DFT results

* LiICl2 in P63/mmc, at 2 GPa: HSE06 a-axis length 3.917 angstrom, unit cell dimension c 15.11 angstrom, density 3.387 g/cm3, avg. NN distance r_NN 2.545 angstrom, minimum first-shell distance around Li 2.582 angstrom, maximum first-shell bond length around lithium 2.582 angstrom
* MoCu3Co2 in P-6m2: r²SCAN a-axis length 2.561 angstrom, unit cell dimension c 12.98 angstrom, density 9.105 g/cm3, avg. NN distance r_NN 2.559 angstrom
* monoclinic Hf3N6Sc2Y in C2/m: r²SCAN a-axis length 5.587 angstrom, b lattice parameter 9.677 angstrom, unit cell dimension c 5.618 angstrom, density 9.250 g/cm3, avg. NN distance r_NN 2.233 angstrom, lattice angle β of the conventional cell 109.3 degrees
* monoclinic In6S7 in P21/m, (010) in-plane biaxial strain of -2.25%: r²SCAN a-axis length 8.962 angstrom, b lattice parameter 3.970 angstrom, unit cell dimension c 16.98 angstrom, density 5.132 g/cm3, avg. NN distance r_NN 2.588 angstrom, minimum first-shell distance around In 2.509 angstrom [experiment: In6S7 (P21/m): a = 9.09, b = 3.887 Å (crystal structure determination, on the paper's own axes)]
* trigonal Al2Cu in P-3m1: r²SCAN a-axis length 2.750 angstrom, unit cell dimension c 13.11 angstrom, density 4.547 g/cm3, avg. NN distance r_NN 2.617 angstrom [experiment: Al2Cu (θ, I4/mcm): density = 4.36 g/cm³]
* hexagonal AuNiSn in P-62m, (11-20) in-plane biaxial strain of -0.8%: r²SCAN a-axis length 7.379 angstrom, unit cell dimension c 3.177 angstrom, density 12.31 g/cm3, avg. NN distance r_NN 2.662 angstrom, minimum first-shell distance around Sn 2.604 angstrom, maximum first-shell bond length around tin 3.177 angstrom
* tetragonal ClGdO in P4/nmm: PBEsol a-axis length 3.903 angstrom, unit cell dimension c 6.642 angstrom, density 6.851 g/cm3, avg. NN distance r_NN 2.517 angstrom, minimum first-shell distance around Cl 3.022 angstrom, maximum first-shell bond length around chlorine 3.903 angstrom [experiment: a = 3.95, c = 6.672 Å (PbFCl type)]
* Mg3Pb3Cu4In4 in C2/m, C2/m order with 100% unlike pairs: PBEsol a-axis length 6.236 angstrom, b lattice parameter 6.130 angstrom, unit cell dimension c 15.36 angstrom, density 8.085 g/cm3, avg. NN distance r_NN 2.858 angstrom, lattice angle β of the conventional cell 99.87 degrees
* orthorhombic Cd3MgO4 in Pmmm, (001) in-plane biaxial strain of +1.5%: HSE06 a-axis length 3.291 angstrom, b lattice parameter 4.696 angstrom, unit cell dimension c 6.489 angstrom, density 7.047 g/cm3, avg. NN distance r_NN 2.269 angstrom, minimum first-shell distance around Cd 2.287 angstrom
* tetragonal Bi2NiO6 in P42/mnm, spin-unpolarized: r²SCAN a-axis length 4.857 angstrom, unit cell dimension c 9.672 angstrom, density 8.336 g/cm3, avg. NN distance r_NN 1.987 angstrom
* monoclinic BaBiO3 in C2/m: HSE06 a-axis length 10.61 angstrom, b lattice parameter 6.137 angstrom, unit cell dimension c 6.185 angstrom, density 7.968 g/cm3, avg. NN distance r_NN 2.246 angstrom, lattice angle β of the conventional cell 125.3 degrees [experiment: a = 6.182, b = 6.136, c = 8.663 Å (monoclinic distorted perovskite, ceramic, 300 K, X-ray powder diffraction, on the paper's own axes); BaBiO3 (orthorhombic): density = 7.88 g/cm³]
* rhombohedral Ga2N7Sc3Y2 in R3m: r²SCAN a-axis length 3.237 angstrom, unit cell dimension c 54.43 angstrom, density 5.549 g/cm3, avg. NN distance r_NN 2.252 angstrom, minimum first-shell distance around Y 2.349 angstrom, maximum first-shell bond length around yttrium 2.375 angstrom
* orthorhombic GeMn4Si3Sr2 in Amm2, under 4 GPa: PBEsol a-axis length 5.579 angstrom, b lattice parameter 5.577 angstrom, unit cell dimension c 10.60 angstrom, density 5.559 g/cm3, avg. NN distance r_NN 2.487 angstrom, minimum first-shell distance around Si 2.324 angstrom
* orthorhombic Cu2Gd in Imma, (001) in-plane biaxial strain of -1.5%: PBEsol a-axis length 4.215 angstrom, b lattice parameter 6.654 angstrom, unit cell dimension c 7.342 angstrom, density 9.173 g/cm3, avg. NN distance r_NN 2.609 angstrom, minimum first-shell distance around Cu 2.455 angstrom [experiment: Cu2Gd (orthorhombic, distorted AlB2-type, Imma): a = 4.32, b = 6.858, c = 7.33 Å (diffraction, on the paper's own axes)]
* trigonal C3N3V2W4 in P3m1: r²SCAN a-axis length 2.864 angstrom, unit cell dimension c 16.66 angstrom, density 12.85 g/cm3, avg. NN distance r_NN 2.140 angstrom
* Rh5Ge in C2/m, at 6 GPa: r²SCAN a-axis length 4.633 angstrom, b lattice parameter 8.060 angstrom, unit cell dimension c 4.607 angstrom, density 12.02 g/cm3, avg. NN distance r_NN 2.655 angstrom, minimum first-shell distance around Ge 2.655 angstrom